DFT results

NaCl-type LuS, -3% biaxial strain in the (110) plane by PET-OMat-S (machine-learned potential) => volume 18.9 Å³ per atom; vs experiment: unstrained LuS (Fm-3m): volume = 18.85 Å³/atom (diffraction)
YSc4InN6 (Cm, monoclinic) by PET-OMAD-S+D3(BJ) (machine-learned potential) => volume 11.6 Å³ per atom
Cd3HgZnSe5 (Cm), Cm order with 67% unlike pairs by Stillinger-Weber (force field) => volume 26.7 Å³ per atom
Al2Te3 (Cc, monoclinic) by vdW-DF-cx => volume 32.2 Å³ per atom
AgTaO3 (R-3c, rhombohedral) by MACE-MPA-0 (machine-learned potential) => volume 12.5 Å³ per atom; vs experiment: AgTaO3 (R3c): volume = 12.10 Å³/atom (diffraction)
GaAl3S6 (R3, rhombohedral), +1.6% biaxial strain in the (0001) plane by DFT (PBE) => volume 18.2 Å³ per atom
SiGe (P3m1, trigonal), +2% biaxial strain in the (0001) plane by MACE-MPA-0 (machine-learned potential) => volume 22.5 Å³ per atom
NbMoCo (Ima2, orthorhombic) by PET-OMat-S (machine-learned potential) => volume 14.8 Å³ per atom
NbPt2S2Te4 (P3m1, trigonal), +1% biaxial strain in the (0001) plane by PBE+D3(BJ) => volume 22.7 Å³ per atom
Mg2ZnO3 (P-3m1, trigonal) by PET-OMat-S+D3(BJ) (machine-learned potential) => volume 9.5 Å³ per atom
ZrSiC2 (R3m, rhombohedral), +1.2% biaxial strain in the (0001) plane by DFT (PBEsol) => volume 13.4 Å³ per atom
HfNbCN (R3m, rhombohedral) by PET-MAD-S 1.6 (machine-learned potential) => volume 11.6 Å³ per atom
TaNb5N6 (P-62m, hexagonal), -1.6% biaxial strain in the (0001) plane by CHGNet 0.3.0 (machine-learned potential) => volume 10.7 Å³ per atom
Ti4AlCN4 (R3m, rhombohedral) by GFN1-xTB (tight binding) => volume 8.8 Å³ per atom
Al4C2Sn (R3m), at 8 GPa by DFT-LDA => volume 14.0 Å³ per atom
CaIn2BiP (P63mc, hexagonal) by SevenNet-0 (machine-learned potential) => volume 30.4 Å³ per atom